crystal; symmetry; system; lab value; theory; remark; result
ordered WS1.5Se0.5; Pmm2; [001] axis strained uniaxially by -1%; -; HSE06@PBE; -; theoretical Eg 1.32 eV
PbGe7; I-42m; -; -; DFT (PBE); -; theoretical Eg 0.00 eV
Zr2VN; P63/mmc; on the lattice of Zr2AlN; -; RPBE; -; "DOS within ~0.2 eV of EF 0.848 states/eV per atom; spin polarisation in the vicinity of the Fermi level 24.34 %; highest spin moment of any atom 1.669 μ_B"
AlRu; Pm-3m; lattice parameters set to NiAl values; -; DFT (LDA); doubtful; mean Fermi velocity ⟨vF⟩ 6.745 10⁵ m/s
Ti2ZrPb3O9; Pmm2; -; -; DFT (PBEsol); -; "GH 41.98 GPa; polycrystalline Young's modulus (Hill) 110.3 GPa"
SC16 GaAs; Pa-3; at 3 GPa; GaAs (F-43m) at ambient pressure: volume = 22.59 Å³/atom (diffraction); PET-OMAD-S (machine-learned potential); -; atomic volume 20.0 Å^3/atom
ordered W0.5Mo0.5Te2; -; 2D form; -; hybrid DFT (HSE06); -; theoretical Eg 1.48 eV
TaSi5Ge6; P-4m2; under an applied pressure of 2 GPa; -; GFN1-xTB (tight binding); -; DOS within ~0.4 eV of EF 0.597 states/eV per atom